Task: estimate the GGA-PBEsol result for the (010) surface of TiTaAl4 in Amm2 (5.8 Å film).
Answer: mean distance to the nearest neighbour 2.740 Å, distance between the film's outermost nuclei 4.114 Å and shortest distance between two atoms 2.678 Å

Q: What does PET-MAD-S 1.6 (machine-learned potential) give for Ga2AlSb3 in Imm2?
A: The volume is 29.1 Å³/atom.

Task: estimate the vdW-DF-C09 result for TiNbSi4 in F222.
Answer: density of states within about 0.4 eV of the Fermi level 0.274 states/eV per atom

Q: What does MACE-MPA-0 (machine-learned potential) give for cubic germanium telluride in Fm-3m?
A: The volume is 27.1 Å³/atom.
In the lab, it shows a volume of 27.27 Å³/atom (diffraction).